First-principles data

monoclinic Au₆Bi₃Te₂Se in Cm / DFT (PBEsol) / avg. 1NN shell distance (Bi site) 2.975 Å
tetragonal NbCo₂B₂ in I4/mmm / HSE06 hybrid DFT (remark: doubtful: it includes the strain energy of another functional's geometry) / E_form -0.34 eV/atom
monoclinic CaClI in C2/m, +3% strain along [001], no Poisson relaxation / r2SCAN+D3(BJ) / E(ε) − E(0) 3.298 meV per atom / uniaxial normal stress (compression negative) 1.006 GPa
hexagonal LiVO₂ in P6₃/mmc / DFT (PBEsol) / E_form -2.49 eV/atom
RbCu3SSe in P3m1 / MACE-MPA-0 (machine-learned potential) / V/N 26.7 Å³/atom
hexagonal KHgBiF₆ in P6̄ / evGW@r2SCAN / calculated direct band gap 6.910 eV
orthorhombic BaAg₂VS₄ in I222 / r2SCAN meta-GGA / E_form -1.09 eV/atom
rhombohedral Mg₂Pb₃S₅ in R3̄m / HSE06 hybrid DFT / V/N 22.8 Å³/atom
In2Ga2PAs3 in P3m1, at 4 GPa / r2SCAN+D3(BJ)-ATM / V/N 23.4 Å³/atom
antiperovskite Mg₃NAs, pressure: 2.5 GPa / PBEsol0 / V/N 14.2 Å³/atom
tetragonal Rb₂AuBr in P4/mmm / DFT (PBEsol) / V/N 33.3 Å³/atom
monoclinic Pb₂Sn₂S₃Te in Cm / HSE06 hybrid DFT / length of lattice vector a 14.24 Å / b 4.251 Å / unit-cell edge length c 7.508 Å / ρ_calc 6.503 g/cm³ / average nearest-neighbour interatomic distance 2.803 Å / conventional-cell β 100.3 °
rhombohedral CdMg₂S₂Se in R3m, pressure: 4 GPa / DFT (PBEsol) / V/N 22.9 Å³/atom
rhombohedral MgSnCl₆ in R3̄ / MACE-MPA-0 (machine-learned potential) / E_form -1.32 eV/atom
rock-salt burnt lime, [110] axis strained uniaxially by +1.5% / r2SCAN meta-GGA / lowest q = 0 optical phonon frequency ν_opt (minus sign if imaginary) 276.7 cm^-1
zinc-blende magnesium selenide in F4̄3m, (111) plane strained biaxially by -1.2% / DFT (PBEsol) (remark: without LO-TO splitting) / top zone-centre optical mode 277 cm^-1
K2NiF4-type Ba₂ZrO₄, pressure: 3 GPa / DFT (PBEsol) / lowest q = 0 optical phonon frequency ν_opt (minus sign if imaginary) 85.56 cm^-1 / orientationally averaged electronic relative permittivity ε_r,∞ 4.587 / n_∞ (orientational average) 2.142 / optical birefringence (extraordinary minus ordinary) 0.041
orthorhombic C2A (Ca₂Al₂O₅) in Fmmm / LAK (remark: doubtful: it includes the strain energy of another functional's geometry) / E_form -3.31 eV/atom [experiment: Ca2Al2O5 (phase not stated): formation enthalpy = -704 kcal/mol (298 K)]
cubic HfIrCu₄ in F4̄3m / PET-OMat-S (machine-learned potential) / Hill-averaged shear modulus G_H 71.03 GPa / Young's modulus E in the Hill approximation 188.2 GPa / C11 283.3 GPa / C12 126.4 GPa / C44 66.46 GPa / isotropic Poisson ratio (VRH) 0.325
TaMo3 in Immm / r2SCAN+SOC / electronic density of states near the Fermi level (within about 0.4 eV) 0.476 states/eV per atom
cubic Mg₃GaO in Pm3̄m / r2SCAN meta-GGA / V/N 15.2 Å³/atom
tetragonal YLuVAsO₈ in I4̄m2 / HSE06+BSE (remark: doubtful) / binding energy of the lowest Q = 0 exciton 1.684 eV / lowest optically allowed excitonic transition energy 3.853 eV / refractive index n at 589 nm with electron-hole interaction 2.010
trigonal W₄S₅Se₃ in P3m1 / rVV10 / V/N 19.6 Å³/atom
BaIn2O4 in I41/amd / rev-vdW-DF2 / V/N 16.3 Å³/atom [experiment: BaIn2O4 (P21/c): volume = 14.68 Å³/atom (diffraction)]
Be5STe4 in R3m, +2% biaxial strain in the (10-10) plane / SevenNet-l3i5 (machine-learned potential) / V/N 21.6 Å³/atom
Al4P3As in R3m / PET-OMat-S (machine-learned potential) / Hill-averaged shear modulus G_H 45.06 GPa / Young's modulus E in the Hill approximation 113.4 GPa / C11 146.7 GPa / C12 48.90 GPa / C13 39.38 GPa / C33 156.2 GPa
rhombohedral Na₂MgHgF₆ in R3 / HSEsol / calculated direct band gap 4.990 eV
orthorhombic Cs₂PtS₂ in Immm / DFT-LDA (remark: doubtful) / average electron effective mass 0.91 m_e
YInSe2 in R3m / DFT-LDA (remark: doubtful: it includes the strain energy of another functional's geometry) / E_form -1.28 eV/atom
Li2HgSiS3Se in Cm / evGW0@PBEsol / calculated direct band gap 3.143 eV
monoclinic Sr₂ZnPbS₄ in P2/m / PET-OMAD-S (machine-learned potential) / E_form -1.26 eV/atom
monoclinic CuAgCdSiS₂Te₂ in C2 / GW (G0W0@HSE06) / calculated direct band gap 1.342 eV